| Compound | Space group | Case | Functional | Result | experiment |
|---|---|---|---|---|---|
| FeTi2BiO6 | I4mm | - | r²SCAN | average volume per atom 14.2 Å^3/atom | - |
| BaHfPb2O6 | F-43m | - | GGA-PBEsol | calculated band gap 2.51 eV | - |
| ordered CuIn0.5Al0.5Se2 | C2 | - | r2SCAN0 | onset of the high-absorption region (α ≥ 10/μm) 3.443 eV; R(589 nm) 20.96 %; index of refraction at 589 nm 2.689; extinction coefficient at 589 nm 0.000; index of refraction at 193 nm 2.804; extinction coefficient at 193 nm 1.314 | - |
| chalcopyrite AgInS2 | I-42d | +0.75% biaxial strain in the (001) plane | r²SCAN | average volume per atom 24.7 Å^3/atom | unstrained AgInS2 (I-42d): volume = 24.16 Å³/atom (diffraction) |
| Hf3Te2 | I4/mmm | uniaxial strain ε = +2.25% along [100] | vdW-DF2 | density of states within about 0.2 eV of the Fermi energy 0.640 states/eV per atom; E_strained − E_unstrained 3.503 meV per atom; uniaxial stress (tension positive) 1.746 GPa | - |
| TiNi4Al5 | P4/mmm | - | SevenNet-0 (machine-learned potential) | enthalpy of formation -0.65 eV/atom | - |
| ordered Hg0.25Zn0.75S0.25Te0.75 | R3m | - | Stillinger-Weber (force field) | average volume per atom 27.1 Å^3/atom | - |
| ZnCdNbN3 | Cm | - | HSE | calculated direct gap Eg,dir 3.170 eV; median of the optical transition energies 6.671 eV | - |
| Al3B3N3P2As | P1 | - | PET-OMat-S (machine-learned potential) | arithmetic mean of the Voigt and Reuss shear moduli 75.02 GPa; modulus of elasticity (Hill average) 190.1 GPa; ν (Hill average) 0.267; aggregate compressional wave velocity VP 8.388 km/s; vt (polycrystal) 4.728 km/s; Debye temperature from elastic constants 683.0 K | - |
| γ-CuTi-type TiAg | - | - | PBEsol+DMFT | calculated band gap 0.00 eV | - |
| double perovskite NaBa2O6I | - | - | SevenNet-l3i5 (machine-learned potential) | compression modulus 77 GPa | - |
| W2Pt4Ni3 | C2/m | uniaxial strain ε = +2.4% along [100] | GGA-PBEsol | density of states within about 0.2 eV of the Fermi energy 0.473 states/eV per atom; E_strained − E_unstrained 6.722 meV per atom; uniaxial stress (tension positive) 6.478 GPa | - |